When monoclinic Ga5InPd4 in #8 is calculated with PET-OMat-S (machine-learned potential), the mean atomic volume is 17.6 Å³ per atom.
When hexagonal AuMgP in #194 is calculated with r²SCAN, the mean atomic volume is 18.2 Å³ per atom.
When hexagonal BiNiV in #194 is calculated with PBEsol (remark: not the ground state), the mean atomic volume is 15.8 Å³ per atom.
When monoclinic copper(I) dichromate in #12 is calculated with PBEsol, the mean atomic volume is 12.5 Å³ per atom.
When LuBiO2 in R-3m (-1.5% uniaxial strain along [0001]) is calculated with r²SCAN, the mean atomic volume is 17.5 Å³ per atom.
We ran r2SCAN+SOC on Ti6In2N in P-3m1 and found that its mean atomic volume is 16.2 Å³ per atom.
When monoclinic PtS4Ti in #10 is calculated with r2SCAN+D3(BJ), the mean atomic volume is 19.1 Å³ per atom.
When cubic Cl6Fr2KSc in #225 is calculated with r²SCAN, the mean atomic volume is 32.9 Å³ per atom.
When monoclinic Fe2NiPd3 in #12 is calculated with PBEsol, the mean atomic volume is 13.1 Å³ per atom.
We ran PET-OMat-S (machine-learned potential) on cubic F6KRe in #225 (+1% [110] uniaxial strain) and found that its mean atomic volume is 24.0 Å³ per atom.
We ran HSE06 on Co4PtNi in P-6m2 and found that its mean atomic volume is 12.9 Å³ per atom.
When tetragonal GeLi2RaSe4 in #121 (-2.4% [100] uniaxial strain) is calculated with HSE06, the mean atomic volume is 26.6 Å³ per atom.
When rhombohedral Al10MgO16 in #160 (+1.6% [1-100] uniaxial strain) is calculated with rigid-ion Morse (force field), the mean atomic volume is 9.1 Å³ per atom.
We ran PET-MAD-S 1.6 (machine-learned potential) on rhombohedral Al3As2B2N3 in #160 and found that its mean atomic volume is 12.6 Å³ per atom.
We ran rVV10 on orthorhombic aluminum nitride in #42 and found that its mean atomic volume is 12.7 Å³ per atom. Measurements on AlN (P63mc) find a volume of 10.43 Å³/atom (diffraction).
We ran r²SCAN on hexagonal lithium niobite in #194 (-1.2% [11-20] uniaxial strain) and found that its mean atomic volume is 9.4 Å³ per atom. Measurements on unstrained LiNbO2 (P63/mmc) find a volume of 9.66 Å³/atom (diffraction).
When tetragonal CoNi2Ru2 in #107 is calculated with PBEsol, the mean atomic volume is 11.6 Å³ per atom.
We ran PBEsol on Sc3YSe3S3 in R3 and found that its mean atomic volume is 23.0 Å³ per atom.
When tetragonal Mo2Ti5 in #139 is calculated with HSE06, the mean atomic volume is 16.7 Å³ per atom.
We ran LAK on rhombohedral C2P13 in #166 and found that its mean atomic volume is 19.9 Å³ per atom.
We ran r²SCAN on tetragonal Ag5Mg4Sc in #123 and found that its mean atomic volume is 18.4 Å³ per atom.
We ran PBEsol on cubic Cd12V in #204 and found that its mean atomic volume is 20.7 Å³ per atom.
We ran PBEsol on rhombohedral Cu6Ir in #166 (+1% [0001] uniaxial strain) and found that its mean atomic volume is 11.9 Å³ per atom.
When tetragonal AuCuLa2Pt2Zn4 in #115 (+1.5% [110] uniaxial strain) is calculated with PBEsol, the mean atomic volume is 18.9 Å³ per atom.